Measurements on Se2 W1 (P63/mmc) find a refractive index of 4.5 (at 589 nm, only one index listed). Measurements on Se2 W1 (layered, uniaxial, P63/mmc) find a size of the birefringence of 1.34 (at 1550 nm, optically negative, spectroscopic ellipsometry). Within an independent-particle absorption spectrum (r2SCAN, shifted to HSE06's gap), hexagonal Se2 W1 (No. 187) is found to have a calculated energy of the absorption threshold above the fundamental gap of 0.53 eV, a 589 nm birefringence of 1.181 and a refractive index at 589 nm of 3.91.

Within an independent-particle absorption spectrum (r2SCAN+rVV10, shifted to HSE06's gap), GaAl7Te12 (Pm) is found to have a calculated energy of the absorption threshold above the fundamental gap of 0.32 eV, a 589 nm birefringence of 0.124 and a refractive index at 589 nm of 3.01.

MgP4Te (Pc) (gap: HSE06, wavelength: 589, thickness: 500) was studied in an independent-particle absorption spectrum (r2SCAN+rVV10, shifted to HSE06's gap), where its calculated energy of the absorption threshold above the fundamental gap equals 0.00 eV, its refractive index at 589 nm equals 3.11 and its 589 nm birefringence equals 0.216.

As measured, MnO2 (P42/mnm) has a refractive index of 2.4 (pyrolusite, at 589 nm). beta-MnO2 (gap: HSE06, wavelength: 589, thickness: 500) was studied in an independent-particle absorption spectrum (r2SCAN+U, shifted to HSE06's gap), where its calculated energy of the absorption threshold above the fundamental gap equals 0.55 eV, its refractive index at 589 nm equals 3.19 and its 589 nm birefringence equals 0.020.

tetragonal Al1 O4 Sb1 (No. 113) (gap: G0W0, wavelength: 589, thickness: 500) was studied in an independent-particle absorption spectrum (r2SCAN, shifted to G0W0's gap), where its calculated energy of the absorption threshold above the fundamental gap equals 2.16 eV, its refractive index at 589 nm equals 1.86 and its 589 nm birefringence equals 0.077.

Zn5Te4Se (P3m1) was studied in an independent-particle absorption spectrum (r2SCAN, shifted to HSE06's gap), where its calculated energy of the absorption threshold above the fundamental gap equals 0.47 eV, its 589 nm birefringence equals 0.069 and its refractive index at 589 nm equals 2.87.

Within an independent-particle absorption spectrum (r2SCAN, shifted to G0W0's gap), rhombohedral Ca1 N3 O3 Ta2 Y1 (No. 146) (gap: G0W0, wavelength: 589, thickness: 500) is found to have a calculated energy of the absorption threshold above the fundamental gap of 0.11 eV, a refractive index at 589 nm of 2.66 and a 589 nm birefringence of 0.293.

triclinic As9 Cl26 Sb1 (No. 1) (gap: HSE06, wavelength: 589, thickness: 500) was studied in an independent-particle absorption spectrum (r2SCAN, shifted to HSE06's gap), where its calculated energy of the absorption threshold above the fundamental gap equals 0.00 eV, its refractive index at 589 nm equals 2.18 and its 589 nm birefringence equals 0.619.